Simulation summary

Sc2Hf5O13 in P-1 by HSE06 hybrid DFT -> calculated smallest direct gap 5.97 eV
YIr2O6 in P-31m by HSE06 hybrid DFT -> calculated smallest direct gap 0.89 eV
Bi(TeO₃)I in P2₁/c by HSE06 hybrid DFT -> calculated smallest direct gap 3.38 eV, bandgap calculated with spin–orbit coupling (SOC) 2.84 eV
BiAlO₄ in Cmmm by HSE06 hybrid DFT -> calculated smallest direct gap 1.53 eV, bandgap calculated with spin–orbit coupling (SOC) 1.58 eV
Ba₄Nb₂O₉ in P321 by MS2 -> calculated smallest direct gap 4.02 eV
GaS in P42/m by r²SCAN+rVV10 -> calculated smallest direct gap 2.56 eV; vs experiment: GaS (P63/mmc): smallest direct gap 2.79 eV (powder, diffuse reflectance)
orthorhombic BaF₂ by HSE06 hybrid DFT -> calculated smallest direct gap 9.12 eV; vs experiment: BaF2 (fluorite, Fm-3m): smallest direct gap 11.0 eV (single crystal, Γ15-Γ1 interband transition, above exciton peak, reflection spectra)
Ga₄Te₃Se in P6₃/mmc by HSE06 hybrid DFT -> calculated smallest direct gap 1.09 eV, bandgap calculated with spin–orbit coupling (SOC) 0.95 eV
Ca₂ScAlO₅ in Pnma by HSE06 hybrid DFT -> calculated smallest direct gap 5.20 eV
CsGdF₄ in Pmma by HSE06 hybrid DFT -> calculated smallest direct gap 8.23 eV
Zn₈Ga₄TaSb₃N₁₆ in P1 by HSE06 hybrid DFT -> calculated smallest direct gap 2.32 eV
Na2CuVO4 in Pmn21 by HSE06 hybrid DFT -> calculated smallest direct gap 3.13 eV